Simulation summary

ScAuCuGa (F-43m) | HSE06 | DOS within ~0.2 eV of EF 0.266 states/eV per atom | average electron speed at the Fermi level 7.580 10⁵ m/s
Nb4Ti(110) slab (C2/m), slab thickness = 13.0 Å | optB86b-vdW | DOS within ~0.2 eV of EF 1.541 states/eV per atom
AgNiMg2(110) slab (P4/mmm), slab thickness = 6.5 Å | PBEsol (remark: doubtful) | DOS within ~0.2 eV of EF 0.480 states/eV per atom
Ti3Sc (Pmmn) | r2SCAN | DOS within ~0.2 eV of EF 0.954 states/eV per atom
BaPd2Sb2 (P4/nmm) | optB86b-vdW | DOS within ~0.2 eV of EF 0.544 states/eV per atom
TaZr3C2N2 (R-3m) | HSE06 | DOS within ~0.2 eV of EF 0.261 states/eV per atom
BiSnPt2(11-20) slab (P-6m2), slab thickness = 10.6 Å | optB86b-vdW (remark: doubtful) | DOS within ~0.2 eV of EF 0.458 states/eV per atom
Zr2ScN3 (P-3m1) | optB86b-vdW | DOS within ~0.2 eV of EF 0.271 states/eV per atom
InCe2(11-20) slab (P63/mmc), slab thickness = 10.7 Å | PBEsol | DOS within ~0.2 eV of EF 3.680 states/eV per atom | degree of spin polarisation around EF 50.81 % | highest spin moment of any atom 1.012 μ_B
SrCaAg (C2/m), (001) surface, 7.2 Å film | HSE06 | DOS within ~0.2 eV of EF 0.792 states/eV per atom
LuMn2Ge2 (I4/mmm) | PBEsol+SOC | DOS within ~0.2 eV of EF 0.553 states/eV per atom | highest spin moment of any atom 1.984 μ_B | maximum magnitude of the site-projected orbital moment 0.028 μ_B [expt.: ordered moment = 2.32 μB (polycrystal, for Mn, 2 K, neutron powder diffraction)]
δ′-dititanium nitride(101) slab, slab thickness = 3.7 Å | PBEsol | DOS within ~0.2 eV of EF 1.341 states/eV per atom
CrMnCoSi (F-43m), (110) surface, 7.9 Å film | TASK | DOS within ~0.2 eV of EF 0.368 states/eV per atom | degree of spin polarisation around EF 27.42 % | highest spin moment of any atom 3.864 μ_B
Sn2Ta(100) slab (Fddd), slab thickness = 5.6 Å | HSE06 | DOS within ~0.2 eV of EF 0.473 states/eV per atom
Al5Ni2Ti(100) slab (I4/mmm), slab thickness = 5.9 Å | HSE12s | DOS within ~0.2 eV of EF 0.317 states/eV per atom
PdFeZr2(110) slab (P4/mmm), slab thickness = 9.0 Å | v2-sregTM | DOS within ~0.2 eV of EF 0.818 states/eV per atom | degree of spin polarisation around EF 11.20 % | highest spin moment of any atom 1.447 μ_B